DFT results

With PET-OMat-S (machine-learned potential), we obtain for Cu2CaGe2 [No. 139] a V/N of 17.7 A^3/atom.
With PBE, we obtain for CuBSe2 [No. 156] a V/N of 18.1 A^3/atom.
With GFN1-xTB (tight binding), we obtain for Ga3PAs2 [P3m1] (at 2 GPa) a V/N of 22.7 A^3/atom.
With PBE, we obtain for CsPbClI2 [Pmmm] an aggregate shear-wave velocity VS of 0.962 km s⁻¹ and an elastic-constant Debye temperature TD of 90.35 K.
Calculations on ScTaN2 [P63/mmc] (+1.5% shear strain between [0001] and [1-100]) with PET-OMat-S (machine-learned potential) yield an E_strain of 1.503 meV per atom and a shear component of the stress tensor of 2.906 GPa.
As measured, SiO2 (P3221) has a volume of 12.54 Å³/atom (diffraction). Calculations on alpha-quartz SiO2 [P3221] with PBE yield a V/N of 12.6 A^3/atom.
Calculations on ordered Ga0.5Al0.5N [No. 6] ((010) plane strained biaxially by -1.2%) with HSE06@PBE yield a calculated minimum direct band gap of 4.395 eV.
With PBE, we obtain for GaTi6Sb [No. 187] (at 5 GPa) a density of states within about 0.2 eV of the Fermi energy of 0.995 states/eV per atom.
Calculations on AlPtW6 [No. 200] ((001) plane strained biaxially by +1.5%) with PBE yield a V/N of 16.2 A^3/atom.
With GFN1-xTB (tight binding), we obtain for InGa5As6 [No. 156] a GH of 22.36 GPa, a Young's modulus E in the Hill approximation of 59.46 GPa, an elastic tensor component C11 of 90.72 GPa, an elastic tensor component C12 of 44.03 GPa, an elastic tensor component C13 of 39.95 GPa and an elastic tensor component C33 of 93.69 GPa.
Measurements on Se (P3121) find a shear modulus of 6.46 GPa (gray) and a Young's modulus of 24 GPa. Calculations on Se [P3121] with LDA yield a GH of 26.44 GPa and a Young's modulus E in the Hill approximation of 64.73 GPa.
With r²SCAN+rVV10, we obtain for SnSi2O6 [No. 21] (at the lattice parameters of GeSi2O6) (remark: doubtful) a hole effective mass mh* harmonically averaged over directions of 2.018 m_0.
With PBEsol, we obtain for CoVSi [No. 62] (remark: doubtful: the average over energy may be far from the value at the Fermi level itself, and can even change the other way) a density of states within about 0.4 eV of the Fermi energy of 0.765 states/eV per atom.
With PET-MAD-S 1.6 (machine-learned potential), we obtain for Ti2ZrMoSi4 [No. 47] a ΔEf of -0.38 eV/atom.
Calculations on ReNbS2Se2 [No. 160] with PBE+D3(BJ) yield a density of 7.475 g/cm^3, a mean nearest-neighbor separation of 2.468 angstrom, an a-axis length of 3.318 angstrom, a c-axis length of 35.02 angstrom and an avg. NN distance at the Nb site (6 neighbors) of 2.518 angstrom.
Measurements on AgF2 (Pbca) find a volume of 13.80 Å³/atom (diffraction). Calculations on alpha-AgF2 [Pbca] with rev-vdW-DF2 yield a V/N of 14.0 A^3/atom.
Calculations on ordered GaP0.2As0.8 [No. 160] ((0001) plane strained biaxially by +2%) with PBE yield an E_strain of 7.935 meV per atom and an average in-plane stress (tensile positive) of 2.757 GPa.
Calculations on a sheet of PtSe2 (+2.4% uniaxial strain in its plane, at right angles to a shortest lattice vector, other dimensions held) with PBEsol yield an IP of 5.67 eV.
Calculations on ZnPbSeTe [No. 156] with PBE yield a V/N of 34.8 A^3/atom.
Calculations on SnMg2GeO6 [No. 146] (at the lattice parameters of Mg2TiGeO6) with mBJ yield a calculated bandgap of 5.18 eV.
Calculations on half-Heusler titanium cobalt antimonide (+1.2% [110] uniaxial strain) with LAK yield an E_strain of 1.538 meV per atom and a σ_uniaxial (tensile > 0) of 2.444 GPa.
With r²SCAN, we obtain for Cd3AgPt3Co [No. 99] (at the lattice parameters of CoAu3AgCd3) a calculated bandgap of 0.00 eV.
With r²SCAN, we obtain for Nb2S5 [No. 59] a calculated bandgap of 1.02 eV.
Calculations on SnTiSr2O6 [No. 123] with PBE (remark: doubtful) yield a hole effective mass mh* harmonically averaged over directions of 1.123 m_0.
With PBE+U, we obtain for Ag2MnSnO4 [Pc] an a-axis length of 5.853 angstrom, a lattice parameter b of 6.012 angstrom, a c-axis length of 9.379 angstrom and an angle β between the conventional lattice vectors a and c of 128.1 °.
Experimentally, GaAs (P63mc) has a highest zone-centre phonon of 267 cm⁻¹ (nanostructure, Raman scattering at room temperature). Calculations on wurtzite gallium(III) arsenide [No. 186] with SevenNet-l3i5+D3(BJ) (machine-learned potential) (remark: without LO-TO splitting) yield a maximum zone-center phonon frequency (no LO-TO splitting) of 229 cm^-1.
Calculations on WHfN2 [No. 187] with r²SCAN yield a density of states within about 0.2 eV of the Fermi energy of 0.135 states/eV per atom.
With SevenNet-l3i5 (machine-learned potential), we obtain for ZrTiHf2O8 [No. 10] a V/N of 12.4 A^3/atom.
With LDA, we obtain for Al2Mg3O6 [No. 160] ((0001) plane strained biaxially by +1.6%) a calculated bandgap of 3.49 eV.
Calculations on SnTiPbBaO6 [No. 131] with PBEsol yield a ΔEf of -2.42 eV/atom.
With PET-OMat-S (machine-learned potential), we obtain for Hg3CdMgTe5 [No. 44] a ΔEf of -0.36 eV/atom.
Calculations on ordered Sn0.5Ge2.5N4 [No. 6] ((001) plane strained biaxially by -1.2%) with PBEsol yield an effective mass of electrons of 0.23 m_0.